ordered Mg0.75Zn0.25O (space group Pmmm), under uniaxial strain of -1% in the [100] direction / DFT-PBEsol / lattice parameter a: 2.963 Å / lattice parameter b: 4.238 Å / unit-cell parameter c: 5.980 Å / theoretical density: 4.474 g/cm3 / ⟨dNN⟩: 2.097 Å / d_min(Zn–first shell): 2.119 Å
VHfAs2Cl2 (space group P2/m), under 0.5 GPa pressure / rVV10 / lattice parameter a: 6.000 Å / lattice parameter b: 3.315 Å / unit-cell parameter c: 8.059 Å / theoretical density: 6.080 g/cm3 / ⟨dNN⟩: 2.528 Å / average nearest-neighbor distance at the 8-coordinate Hf site: 2.782 Å
ordered Ta0.5Nb0.5P (space group Pc) / DFT-PBEsol / lattice parameter a: 4.688 Å / lattice parameter b: 4.688 Å / unit-cell parameter c: 6.111 Å / theoretical density: 8.993 g/cm3 / ⟨dNN⟩: 2.513 Å / ∠(a, c) of the conventional cell: 112.6 °
SnGeCO (space group P3m1) / DFT-r2SCAN / lattice parameter a: 3.684 Å / unit-cell parameter c: 5.246 Å / theoretical density: 5.908 g/cm3 / ⟨dNN⟩: 2.100 Å
Ga2B3P5 (space group Imm2), under uniaxial strain of -2.4% in the [001] direction / DFT-PBEsol / lattice parameter a: 3.436 Å / lattice parameter b: 17.28 Å / unit-cell parameter c: 4.856 Å / theoretical density: 3.764 g/cm3 / ⟨dNN⟩: 2.043 Å / d_min(P–first shell): 1.981 Å
AgCuSn (space group I4/mmm), under uniaxial strain of -1.2% in the [110] direction / DFT-PBE / lattice parameter a: 4.211 Å / unit-cell parameter c: 12.83 Å / theoretical density: 8.474 g/cm3 / ⟨dNN⟩: 2.744 Å / d_min(Sn–first shell): 2.805 Å / first-shell Sn bond distance (max.): 3.005 Å
GePbCSn (space group P3m1), (0001) in-plane biaxial strain of +3% / DFT-PBEsol / lattice parameter a: 4.106 Å / unit-cell parameter c: 6.641 Å / theoretical density: 7.030 g/cm3 / ⟨dNN⟩: 2.362 Å / d_min(Ge–first shell): 2.596 Å / first-shell Ge bond distance (max.): 2.736 Å
Rb (space group Im-3m) / DFT-PBEsol / lattice parameter a: 5.569 Å / theoretical density: 1.643 g/cm3 / ⟨dNN⟩: 4.823 Å [lab value: a = 5.585 Å (bcc, 0 K), density = 1.53 g/cm³ (bc cubic, 293 K)]
Li3AgC2O6 (space group C2/m), under 12 GPa pressure / DFT-PBE / lattice parameter a: 8.417 Å / lattice parameter b: 5.125 Å / unit-cell parameter c: 5.539 Å / theoretical density: 3.827 g/cm3 / ⟨dNN⟩: 1.555 Å
AlBN2 (space group R3m), at 10 GPa / DFT-PBEsol / lattice parameter a: 2.808 Å / unit-cell parameter c: 13.88 Å / theoretical density: 3.459 g/cm3 / ⟨dNN⟩: 1.625 Å / d_min(N–first shell): 1.507 Å / first-shell N bond distance (max.): 1.858 Å
InB2AlP4 (space group Amm2), under uniaxial strain of -1% in the [001] direction / DFT-PBEsol / lattice parameter a: 3.525 Å / lattice parameter b: 7.051 Å / unit-cell parameter c: 21.27 Å / theoretical density: 3.610 g/cm3 / ⟨dNN⟩: 2.130 Å / d_min(B–first shell): 2.024 Å
HfTiZr2O8 (space group C222) / DFT-PBEsol / lattice parameter a: 5.558 Å / lattice parameter b: 10.39 Å / unit-cell parameter c: 5.565 Å / theoretical density: 5.546 g/cm3 / ⟨dNN⟩: 2.004 Å
CuPt-ordered InGaAs2 (space group R3m), +1.2% biaxial strain in the (0001) plane / DFT-PBEsol / lattice parameter a: 4.205 Å / unit-cell parameter c: 20.30 Å / theoretical density: 5.360 g/cm3 / ⟨dNN⟩: 2.510 Å / d_min(Ga–first shell): 2.449 Å / first-shell Ga bond distance (max.): 2.537 Å
KLiTa2O6 (space group R3) / DFT-PBEsol / lattice parameter a: 5.543 Å / unit-cell parameter c: 13.89 Å / theoretical density: 6.793 g/cm3 / ⟨dNN⟩: 2.018 Å / d_min(O–first shell): 1.919 Å / first-shell O bond distance (max.): 2.117 Å
rhombohedral BiAlO3, pressure: 2.5 GPa, input structure: R3c / DFT-PBE / lattice parameter a: 5.394 Å / unit-cell parameter c: 13.34 Å / theoretical density: 8.418 g/cm3 / ⟨dNN⟩: 1.983 Å / closest interatomic contact involving bismuth: 2.353 Å [lab value: BiAlO3 (R3c) at ambient pressure: a = 5.375, c = 13.391 Å (powder); BiAlO3 (perovskite, R3c) at ambient pressure: density = 8.201 g/cm³ (from unit-cell volume)]
pyrochlore lutetium dititanate / DFT-PBEsol / lattice parameter a: 9.918 Å / theoretical density: 7.593 g/cm3 / ⟨dNN⟩: 1.999 Å [lab value: a = 10.011 Å, density = 7290 kg/m³]
InAlPAs (space group Pmm2), -3% biaxial strain in the (001) plane / DFT-PBEsol / lattice parameter a: 3.946 Å / lattice parameter b: 3.972 Å / unit-cell parameter c: 5.956 Å / theoretical density: 4.406 g/cm3 / ⟨dNN⟩: 2.427 Å / d_min(P–first shell): 2.375 Å
In6Se7 (space group P2_1/m), under uniaxial strain of -1% in the [100] direction / DFT-r2SCAN / lattice parameter a: 9.430 Å / lattice parameter b: 4.103 Å / unit-cell parameter c: 17.97 Å / theoretical density: 6.035 g/cm3 / ⟨dNN⟩: 2.725 Å / d_min(Se–first shell): 2.652 Å [lab value: In6Se7 (P21/m): a = 9.433 Å (on the paper's own axes)]
Cd2ZnS2Se (space group Imm2), (010) in-plane biaxial strain of -0.8% / DFT-PBE / lattice parameter a: 4.079 Å / lattice parameter b: 4.176 Å / unit-cell parameter c: 17.59 Å / theoretical density: 4.805 g/cm3 / ⟨dNN⟩: 2.490 Å / d_min(Se–first shell): 2.488 Å
LaCrGe3 (space group P63/mmc) / DFT-PBEsol / lattice parameter a: 6.125 Å / unit-cell parameter c: 5.652 Å / theoretical density: 7.392 g/cm3 / ⟨dNN⟩: 2.592 Å [lab value: a = 6.198, c = 5.765 Å (polycrystal, 295 K, powder X-ray diffraction)]
Pd5IrGeSi2 (space group Amm2) / DFT-r2SCAN / lattice parameter a: 3.717 Å / lattice parameter b: 10.87 Å / unit-cell parameter c: 6.537 Å / theoretical density: 10.72 g/cm3 / ⟨dNN⟩: 2.430 Å / d_min(Si–first shell): 2.314 Å
Pt2Si (space group P63/mmc), at 8 GPa / DFT-PBEsol / lattice parameter a: 4.088 Å / theoretical density: 16.49 g/cm3 / ⟨dNN⟩: 2.498 Å / d_min(Pt–first shell): 2.360 Å / dilatation ΔV/V: -3.835 % [lab value: Pt2Si (α, ZrH2 type, I4/mmm) at ambient pressure: density = 15.196 g/cm³ (at 34 at.% Si, X-ray density)]
Y2MnCoO6 (space group P-6m2) / DFT-PBEsol (remark: not the ground state) / lattice parameter a: 3.507 Å / unit-cell parameter c: 11.28 Å / theoretical density: 5.362 g/cm3 / ⟨dNN⟩: 1.955 Å / d_min(O–first shell): 1.836 Å / first-shell O bond distance (max.): 2.025 Å
ZrGe2SiO8 (space group Imm2), at 4 GPa / DFT (LDA) / lattice parameter a: 6.172 Å / lattice parameter b: 6.343 Å / unit-cell parameter c: 5.851 Å / theoretical density: 5.692 g/cm3 / ⟨dNN⟩: 1.829 Å / average nearest-neighbor distance at the 6-coordinate Zr site: 2.026 Å